First-principles data

We ran HSE06@PBE on M'-YTaO4 [P2/c] (-3% biaxial strain in the (100) plane) and found that its calculated bandgap is 5.8 eV. When YTaO4 (P2/c) is measured, the optical gap is 5.1 eV (at an unstated temperature, from absorption and luminescence, on a powder).
We ran DFT-LDA on lithium hydroxide (LiOH) [P4/nmm] (+2% biaxial strain in the (001) plane, other dimensions held) and found that its calculated bandgap is 4.1 eV.
We ran PBE0@PBE on cadmium metastannate (CdSnO3) [Cm] and found that its calculated bandgap is 2.4 eV. When CdSnO3 (Pnma) is measured, the band gap is 3.0 eV (powder).
We ran PBE0@PBE on Bi2AsPO8 [C2] (on the lattice of Au2AsPO8) and found that its calculated bandgap is 5.6 eV.
We ran PBEsol+D3 on Cd3Be3SSe5 [P3m1] and found that its calculated bandgap is 1.0 eV.
When Ti2Mo2C3 [R3m] (-1% biaxial strain in the (0001) plane) is calculated with GGA-PBE, the calculated bandgap is 0.0 eV.
When ordered SnPtS3.5Se0.5 [Cm] is calculated with HSE06@PBE, the calculated bandgap is 1.6 eV.
When ordered Mg0.8Cd0.2O [I4/m] (on the lattice of Mg4ZnO5) is calculated with HSEsol, the calculated bandgap is 4.2 eV.
When ordered W0.5Mo0.5O3 [Pmm2] is calculated with GGA-PBEsol, the calculated bandgap is 0.2 eV.
We ran GGA-PBEsol on InBN2 [R3m] (at 10 GPa) and found that its calculated bandgap is 0.9 eV.
When silver lead pyrophosphate (Ag2PbP2O7) [P-1] (-3% uniaxial strain along [100], other dimensions held) is calculated with GGA-PBE, the calculated bandgap is 2.2 eV.
We ran GGA-PBEsol on Cd2PI [P3m1] (+3% uniaxial strain along [11-20]) and found that its calculated bandgap is 0.0 eV.
When ordered In0.5Ga0.5Se [P6_3mc] is calculated with HSEsol, the calculated bandgap is 1.1 eV.
When TeSe5 [C2] is calculated with PBE0, the calculated bandgap is 2.1 eV.
When delafossite CuLaO2 [R-3m] is calculated with optB88-vdW, the calculated bandgap is 2.7 eV.
When GaAlO3 [R3c] is calculated with HSE, the calculated bandgap is 5.4 eV. Experimentally, GaAlO3 (alloy, R-3c) has a band gap of 6.45 eV (film, XPS energy-loss onset).
We ran revPBE on CdSnSTe [P4/mmm] and found that its calculated bandgap is 0.0 eV.
We ran HSE on magnesium molybdate (MgMoO4) [I4_1/amd] and found that its calculated bandgap is 5.1 eV. As measured, MgMoO4 (C2/m) has an optical gap of 4.97 eV (the energy at which the edge's Urbach tails converge, from 100 to 500 K, by optical absorption, on a single crystal).
We ran HSE06@PBE on ordered Ge0.25Si0.75O2 [P312] and found that its calculated bandgap is 6.4 eV.
We ran revTPSS on bismuth arsenate (BiAsO4) [I-4] (at 1 GPa) and found that its calculated bandgap is 3.3 eV.
When ScAlSb2 [P3m1] (at 4 GPa) is calculated with GW (G₀W₀@PBEsol), the calculated bandgap is 1.5 eV.
We ran HSE on BAlPSb [P3m1] and found that its calculated bandgap is 1.3 eV.
When ordered GaSe0.75S0.25 [P3m1] is calculated with r²SCAN+D3(BJ), the calculated bandgap is 1.4 eV.
We ran PBEsol+D3(BJ) on GeSi2N4 [Cc] (-1% biaxial strain in the (001) plane) and found that its calculated bandgap is 3.4 eV.
When ordered Ta0.5Nb0.5N [Imm2] (+3% uniaxial strain along [001], other dimensions held) is calculated with SCAN, the calculated bandgap is 0.0 eV.
When Ag2TiWO6 [R3] is calculated with r²SCAN, the calculated bandgap is 1.9 eV.
We ran GW (G₀W₀@PBEsol) on Y3AlN4 [Pm] and found that its calculated bandgap is 2.5 eV.
We ran DFT-LDA on CoPdGe2 [Pmn2_1] (-1.5% uniaxial strain along [100]) and found that its calculated bandgap is 0.0 eV.
When ordered Ta0.5Nb0.5C [P-6] is calculated with RPBE, the calculated bandgap is 0.0 eV.
When tetragonal silver(II) oxide (+3% biaxial strain in the (100) plane, other dimensions held) is calculated with PBEsol+D3(BJ) (remark: doubtful: the gap is so narrow that the bands may be crossed or inverted), the calculated bandgap is 0.1 eV. Experimentally, unstrained AgO (P21/c) has a band gap of 1.1 eV (upper end of a quoted experimental range).
When PbZrO2Se [P4/mmm] (at 5 GPa) is calculated with GGA-PBE, the calculated bandgap is 0.9 eV.
When Mg2ZrSnO6 [P4/mmm] is calculated with HSE06@PBE, the calculated bandgap is 2.3 eV.